compound	symmetry	case	measured	theory	remark	result
tetragonal Ag₃SiTe₄	I-42m, tetragonal	-	-	HSE06	-	density of states within about 0.2 eV of the Fermi level 0.556 states/eV per atom
cubic YMnNi₄	F-43m, cubic	-	-	r2SCAN+SOC	-	density of states within about 0.2 eV of the Fermi level 0.708 states/eV per atom; largest spin moment on one atom 4.086 μB; largest orbital moment on one atom, in size 0.030 μB
cubic YGa₃	Pm-3m, cubic	-	-	LDA (VWN)	doubtful	density of states within about 0.2 eV of the Fermi level 0.427 states/eV per atom; mean Fermi velocity 6.761 10⁵ m/s
rhombohedral Ga₂S₂Te	R-3m, rhombohedral	-	-	HSE06+D3(BJ)	-	density of states within about 0.2 eV of the Fermi level 0.175 states/eV per atom
trigonal Al₃As₂Se	P-3m1, trigonal	-	-	PBEsol	-	density of states within about 0.2 eV of the Fermi level 0.166 states/eV per atom
rhombohedral TiNi₂Si₃	R3m, rhombohedral	under an applied pressure of 4.5 GPa	-	PBEsol	-	density of states within about 0.2 eV of the Fermi level 0.283 states/eV per atom
hexagonal ScRhGe	P-62m, hexagonal	uniaxially strained by -0.8% along [11-20]	-	HISS	-	density of states within about 0.2 eV of the Fermi level 0.218 states/eV per atom; energy relative to the unstrained cell 0.744 meV/atom; uniaxial stress, positive in tension -1.944 GPa
rhombohedral Ti₃FeS₆	R-3, rhombohedral	-	-	PBEsol	-	density of states within about 0.2 eV of the Fermi level 0.497 states/eV per atom
Ge2SnTe4	C2/m	-	-	LAK	-	density of states within about 0.2 eV of the Fermi level 0.362 states/eV per atom
AuNi4In	Cmmm	-	-	HSEsol	doubtful: it relaxed to a cell whose proportions differ from the given one's by over 8%	density of states within about 0.2 eV of the Fermi level 0.547 states/eV per atom
CsCl-type CaHg	Pm-3m, cubic	-	-	LDA	-	density of states within about 0.2 eV of the Fermi level 0.538 states/eV per atom; mean Fermi velocity 7.909 10⁵ m/s; shear modulus (Hill average) 25.55 GPa; Young's modulus (Hill average) 65.36 GPa; elastic constant C11 70.78 GPa; elastic constant C12 38.51 GPa
cubic Co	Pm-3n, cubic	-	Co (phase not stated): ordered moment = 1.71 μB (for Co, spin moment, 3d plus 4s, neutron diffraction)	r2SCAN+SOC	-	density of states within about 0.2 eV of the Fermi level 1.077 states/eV per atom; largest spin moment on one atom 1.909 μB; largest orbital moment on one atom, in size 0.080 μB
trigonal TaMoSi₃C₅	P3m1, trigonal	-	-	optB88-vdW	-	density of states within about 0.2 eV of the Fermi level 0.319 states/eV per atom
Heusler MnCo₂Ge	-	-	ordered moment = 3.25 μB (for Mn, XMCD)	r²SCAN	-	density of states within about 0.2 eV of the Fermi level 0.322 states/eV per atom; mean Fermi velocity 5.361 10⁵ m/s; spin polarisation near the Fermi level 77.46 %; largest spin moment on one atom 3.254 μB
AgAl2Te4	P-42m	-	-	LDA	-	density of states within about 0.2 eV of the Fermi level 0.445 states/eV per atom; shear modulus (Hill average) 13.35 GPa; Young's modulus (Hill average) 35.80 GPa; elastic constant C11 52.84 GPa; elastic constant C12 38.45 GPa; elastic constant C13 25.82 GPa
orthorhombic LiScInAl	Pmmm, orthorhombic	-	-	vdW-DF	-	density of states within about 0.2 eV of the Fermi level 0.394 states/eV per atom; mean Fermi velocity 6.115 10⁵ m/s